First-principles data

alpha-V2O5 (Pmmn, No. 59), vanadium-site Sb, 1-in-8 replacement | LDA | calculated max. energy gap near EF: 1.066 eV | calculated electronic gap between occupied and empty levels: 1.066 eV; vs experiment: undoped V2O5 (Pmmn): band gap = 2.3 eV
GaBAs2 (P3m1, No. 156), As-site Si (site 3 of 6), 1-in-24 replacement | LDA (remark: doubtful) | calculated max. energy gap near EF: 0.265 eV
B-Ta2O5, Ta-site Te, 1-in-8 replacement | HSE06 | calculated max. energy gap near EF: 2.289 eV | calculated electronic gap between occupied and empty levels: 0.000 eV; vs experiment: undoped Ta2O5 (Amm2): band gap = 4.0 eV (powder, diffuse reflectance)
cadmium zinc selenide CdZn2Se3 (P3m1, No. 156), Zn-site Cu (site 1 of 2), 1-in-8 replacement | r2SCAN (remark: doubtful: the moment doesn't fit the electron count, so bands are partly filled on this k-mesh) | calculated max. energy gap near EF: 1.208 eV | calculated electronic gap between occupied and empty levels: 0.000 eV
cesium thallium bromide Cs2Tl3Br5 (C2/m, No. 12), Tl-site In (6-fold site), 1-in-9 replacement | PBEsol | calculated max. energy gap near EF: 2.433 eV | calculated electronic gap between occupied and empty levels: 2.433 eV
zinc oxide ZnO2 (Pa-3, No. 205), O-site P, 1-in-32 replacement | HSE06 | calculated max. energy gap near EF: 2.412 eV | calculated electronic gap between occupied and empty levels: 0.718 eV | total magnetic moment per cell: 1 μB | maximum site-projected spin moment: 0.250 μB; vs experiment: ZnO2 (Pa-3): band gap = 4.6 eV (nanostructure, optical absorption)
Ga4Al2AsSb5 (P1) | HSE06 | calculated max. energy gap near EF: 0.596 eV | calculated electronic gap between occupied and empty levels: 0.596 eV
MgY2GeO6 (R-3, No. 148), neutral vacant Mg site, 40 atoms per supercell | DSH | calculated max. energy gap near EF: 5.394 eV | calculated electronic gap between occupied and empty levels: 1.629 eV | total magnetic moment per cell: 2 μB | maximum site-projected spin moment: 0.694 μB
Mg11ScB4N12 (Cm, No. 8), two solute atoms far from each other | HSE06 | calculated max. energy gap near EF: 1.604 eV | calculated electronic gap between occupied and empty levels: 1.604 eV
akimotoite (MgSiO3) (R-3) | HSE06 | calculated max. energy gap near EF: 8.137 eV | calculated electronic gap between occupied and empty levels: 8.137 eV; vs experiment: MgSiO3 (enstatite, Pbca): band gap = 8.8 eV (300 K, normal-incidence specular reflectance)
Si2GeSn (I2_12_12_1, No. 24) | HSE06 | calculated max. energy gap near EF: 0.813 eV | calculated electronic gap between occupied and empty levels: 0.813 eV
foordite SnNb2O6, Nb-site Ta, 1-in-8 replacement | HSE06 | calculated max. energy gap near EF: 2.689 eV | calculated electronic gap between occupied and empty levels: 2.689 eV; vs experiment: undoped SnNb2O6 (C2/c): optical gap = 2.33 eV (roughly, with about 2.45 eV in most powders from a flux, at an unstated temperature, by diffuse reflectance)
Mg3Ga2Si3N8 (P-4, No. 81) | r2SCAN | calculated max. energy gap near EF: 3.445 eV | calculated electronic gap between occupied and empty levels: 3.445 eV
Pb4S3Te (Amm2, No. 38), Te-site I, 1-in-4 replacement | r2SCAN | calculated max. energy gap near EF: 0.790 eV | calculated electronic gap between occupied and empty levels: 0.000 eV
Rb2Se2O7 (C2/c, No. 15) | HSE06 | calculated max. energy gap near EF: 5.473 eV | calculated electronic gap between occupied and empty levels: 5.473 eV
Mo4SSe4Te3 (Cm) | vdW-DF2 | calculated max. energy gap near EF: 0.494 eV | calculated electronic gap between occupied and empty levels: 0.494 eV
MgTlO6I (P312, No. 149) | HSE06 | calculated max. energy gap near EF: 1.958 eV | calculated electronic gap between occupied and empty levels: 1.958 eV
Ga2AlN3 (Pm), neutral N vacancy (site 6 of 6), 24-atom cell | r2SCAN | calculated max. energy gap near EF: 1.933 eV | calculated electronic gap between occupied and empty levels: 0.000 eV; vs experiment: Ga2AlN3 (alloy, P63mc): band gap = 4.09 eV (film, photoluminescence peak)
strontium bismuth bromide Sr4BiBr5 (C2/m, No. 12), neutral vacant Br site (site 2 of 3), 30 atoms per supercell | r²SCAN+D4 | calculated max. energy gap near EF: 0.670 eV | calculated electronic gap between occupied and empty levels: 0.670 eV
MgZn3O4 (Cmcm), neutral Zn vacancy (site 1 of 2), 32-atom cell | PBEsol0 | calculated max. energy gap near EF: 2.354 eV | calculated electronic gap between occupied and empty levels: 0.874 eV | total magnetic moment per cell: 2 μB | maximum site-projected spin moment: 0.586 μB; vs experiment: Mg0.25Zn0.75O (alloy, wurtzite, P63mc): band gap = 3.8 eV (film, 300 K, optical absorption)
LiTlSSe (I2_12_12_1, No. 24) | HSE06 | calculated max. energy gap near EF: 1.907 eV | calculated electronic gap between occupied and empty levels: 1.907 eV
sodium aluminum nitride NaAl23N24 (R3, No. 146) | HSE06 | calculated max. energy gap near EF: 3.702 eV | calculated electronic gap between occupied and empty levels: 0.184 eV | maximum site-projected spin moment: 0.475 μB
ilmenite-type ZnSiO3, Si-site Ge, x_Ge = 25% | r2SCAN | calculated max. energy gap near EF: 4.307 eV | calculated electronic gap between occupied and empty levels: 4.307 eV
plumboselite (Pb3SeO5) (Cmc2_1, No. 36) | DD-r²SCANH | calculated max. energy gap near EF: 4.208 eV | calculated electronic gap between occupied and empty levels: 4.208 eV
wurtzite CdTe (P63mc) | PBEsol0 | calculated max. energy gap near EF: 2.172 eV | calculated electronic gap between occupied and empty levels: 2.172 eV; vs experiment: CdTe (P63mc): band gap = 1.47 eV (film, UV-Vis absorption)
tellurantimony (Sb2Te3), Sb-site Mn, 1-in-14 replacement | HSE06 | calculated max. energy gap near EF: 0.475 eV | maximum site-projected spin moment: 4.439 μB; vs experiment: undoped Sb2Te3 (layered quintuple-layer structure, R-3m): band gap = 0.2 eV (scanning tunneling spectroscopy)
Li4SSe (P4/mmm, No. 123), neutral vacant S site, 48 atoms per supercell | PBEsol | calculated max. energy gap near EF: 1.648 eV | calculated electronic gap between occupied and empty levels: 0.993 eV
SrS3 (Aea2) | r²SCANh | calculated max. energy gap near EF: 2.032 eV | calculated electronic gap between occupied and empty levels: 2.032 eV
Mg4STe3 (Pmm2), neutral Te vacancy (site 1 of 2), 32-atom cell | rVV10 | calculated max. energy gap near EF: 1.466 eV | calculated electronic gap between occupied and empty levels: 1.466 eV
CuInBrI3 (P1, No. 1), In-site Al, 1-in-5 replacement | HISS | calculated max. energy gap near EF: 3.155 eV | calculated electronic gap between occupied and empty levels: 3.155 eV
scandium zinc oxide Sc2Zn3O6 (R3m, No. 160), Zn-site Ga (site 1 of 3), 1-in-9 replacement | HSE06 | calculated max. energy gap near EF: 3.440 eV | calculated electronic gap between occupied and empty levels: 0.000 eV
6H-ZnS (P6_3mc, No. 186), Zn-site Te (site 2 of 3), 1-in-24 replacement | r²SCAN+D3(BJ)-ATM | calculated max. energy gap near EF: 0.974 eV | calculated electronic gap between occupied and empty levels: 0.974 eV; vs experiment: undoped ZnS (6H, P63mc): band gap = 3.84 eV